1. H2I2Lu2O [P3m1, #156]: r2SCAN+D3 mean atomic volume 18.9 Å3/atom
2. Pd2Ta [Immm, #71]: DFT-r2SCAN mean atomic volume 15.5 Å3/atom [measured: volume 15.36 Å³/atom (diffraction)]